DFT results

HSE06@PBE run on NaInSe2 (R-3m) finished: calculated band gap = 1.8 eV
DFT (r2SCAN) run on rock-salt TaC (Fm-3m) finished: Drude plasma energy (mean over directions) = 8.440 eV, resistivity times mean free path, ρλ (mean over directions) = 7.005 10⁻¹⁶ Ω m²; vs measured: plasma energy = 7.9 eV (fit to optical phase data)
DFT-PBEsol run on rhombohedral AlBN2 (R3m), +1.6% biaxial strain parallel to (0001), zero out-of-plane strain finished: mean distance to the nearest neighbour = 1.655 Å, shortest distance from B to its first shell of neighbours = 1.521 Å, longest distance from B to its first shell of neighbours = 1.521 Å
GW (G0W0@PBEsol) run on InAl2P3 (Imm2) finished: calculated smallest direct gap = 2.313 eV